Simulation summary

Compound; Space group; Theory; Remark; Highest-frequency Γ mode without LO–TO splitting [1/cm]; measured
wulfenite (PbMoO4); I41/a; r2SCAN, harmonic; without LO-TO splitting; 884; highest zone-centre phonon = 866 cm⁻¹ (powder, Raman)
AlN; F-43m; vdW-DF3-opt2; without LO-TO splitting; 650; AlN (F-43m): highest zone-centre phonon = 646 cm⁻¹ (film, infrared spectroscopic ellipsometry)